With PET-MAD-S 1.6 (machine-learned potential), we obtain for HfMoTi2N4 (space group I-4m2) a volume per atom of 10.2 A^3/atom.
With PBE, we obtain for dolomite CaMgC2O6 (space group R-3) (at 6 GPa) a volume per atom of 10.5 A^3/atom. In the lab, CaMgC2O6 (R-3) at ambient pressure shows a volume of 10.67 Å³/atom (diffraction).
Calculations on strontiofluorite (SrF₂) with PBE+D3(BJ) yield a volume per atom of 16.3 A^3/atom. In experiments on it, the volume is 15.54 Å³/atom (diffraction).
Calculations on CoRh₂Al₃ (space group P3̄m1, trigonal) with PET-OMAD-S (machine-learned potential) yield a volume per atom of 12.5 A^3/atom.